crystal, symmetry, case, functional, remark, result, measured
CuAl2-type Fe2B, -, -, optB88-vdW, -, net spin moment 1.20 Bohr magnetons per atom, saturation moment per atom = 1.27 μB (extrapolated to 0 K)
spinel CuRh2S4, Fd-3m, -, GGA-PBEsol, -, net spin moment 0.00 Bohr magnetons per atom, -
L12 PdCu3, -, -, rev-vdW-DF2, -, formation energy from the elements -0.10 eV/atom, -
Rb3Ta2AsS11, No. 9, -, rev-vdW-DF2, -, calculated min. direct gap 1.84 eV, "optical gap = 2.21 eV (powder, electronic absorption spectroscopy)"
SrIn2As2, No. 194, -, revPBE, -, cell length a 4.339 Å; lattice parameter c 18.504 Å, "a = 4.215, c = 18.067 Å (hexagonal)"
MgS, F-43m, -, optB88-vdW, -, formation energy from the elements -1.60 eV/atom, "MgS (niningerite, Fm-3m): formation enthalpy = -348 kJ/mol (298.15 K)"
zinc-blende AlAs, No. 216, using the r²SCAN-relaxed structure, DD-RSH-CAM with spin-orbit coupling, -, calculated energy gap 2.15 eV, "band gap = 2.15 eV (zincblende, 298 K)"
wurtzite ZnO, P63mc, -, r²SCAN+D4, -, highest Γ-point phonon frequency including LO-TO splitting 573 cm-1, "zone-centre LO phonon = 584 cm⁻¹ (wurtzite, single crystal, A1, Raman spectroscopy)"
Rb5Li6B11O22, No. 5, using the r²SCAN-relaxed structure, G0W0@r²SCAN, -, calculated min. direct gap 7.90 eV, -
CoBr2, No. 164, -, r²SCANh, -, formation energy from the elements -0.88 eV/atom, "formation enthalpy = -55.5 kcal/mol, or -0.802 eV/atom (298 K)"
hcp Hf, -, -, r²SCANh, -, atomic volume 22.5 A^3/atom, volume = 22.38 Å³/atom (diffraction)
fluorite-type AuGa2, -, -, r²SCAN+D4, -, shear modulus (isotropic average) 19.2 GPa; aggregate Young's modulus 53.9 GPa; isotropic Poisson's ratio 0.405; second-order elastic constant C11 112 GPa; second-order elastic constant C12 86.0 GPa; second-order elastic constant C13 86.0 GPa, -
CsCeCdSe3, No. 63, -, revPBE+D3, -, net spin moment 0.17 Bohr magnetons per atom, -
α-Rh2O3, -, using the r²SCAN-relaxed structure, G0W0@r²SCAN, -, calculated energy gap 1.67 eV, "optical gap = 1.22 eV (Rh2O3-I, corundum, indirect, weak transition near 830 nm, reflectance)"
Y3Fe5O12, Ia-3d, -, GGA-PBE, -, atomic volume 12.0 A^3/atom, volume = 11.79 Å³/atom (diffraction)
α-SnS, Pnma, on the r2SCAN+rVV10 structure, "r²SCAN+rVV10 with independent particles and G0W0's gap, where absorption reaches 1 per μm", "by direct transitions alone, 0.37 eV above the indirect gap", calculated optical gap 1.75 eV, "band gap = 1.09 eV (orthorhombic, 300 K)"
3R-CuInO2, -, -, HSEsol, -, formation energy from the elements -1.26 eV/atom, -
GdFeO3, Pnma, -, r2SCAN meta-GGA, -, spin moment per Gd atom 6.85 Bohr magnetons; spin moment per Fe atom 3.80 Bohr magnetons, -
scheelite-type BaMoO4, I41/a, -, optB86b-vdW, -, shear modulus (isotropic average) 25.7 GPa; aggregate Young's modulus 67.9 GPa; isotropic Poisson's ratio 0.322; second-order elastic constant C11 97.3 GPa; second-order elastic constant C12 56.9 GPa; second-order elastic constant C13 45.3 GPa, -
V, No. 229, -, MS2, -, bulk elastic modulus 196 GPa, bulk modulus = 158 GPa
Na3Si17, No. 227, -, vdW-DF2, -, speed of sound for longitudinal waves 7.43 km s⁻¹; transverse speed of sound 4.50 km s⁻¹; Debye temperature 534 K, "Debye temperature = 575 K (type-II clathrate, calorimetric, heat capacity)"
Tl2Hg3Se4, No. 15, -, vdW-DF3-opt2, -, formation energy from the elements -0.23 eV/atom, -
chalcopyrite AgFeSe2, No. 122, -, AM05, -, spin moment per Fe atom 2.94 Bohr magnetons, -
K2Sn2S5, No. 15, -, B3LYP, -, calculated min. direct gap 2.71 eV, -